Task: estimate the DFT (PBE) result for SnCdO3 (Cm) ((100) plane strained biaxially by -1%).
Answer: atomic volume 13.1 Å³/atom

Task: estimate the DFT (PBE) result for B2 NiAl (Pm-3m) (-0.5% biaxial strain in the (001) plane).
Answer: atomic volume 12.1 Å³/atom
As measured, unstrained NiAl (Pm-3m) has a volume of 11.96 Å³/atom (diffraction).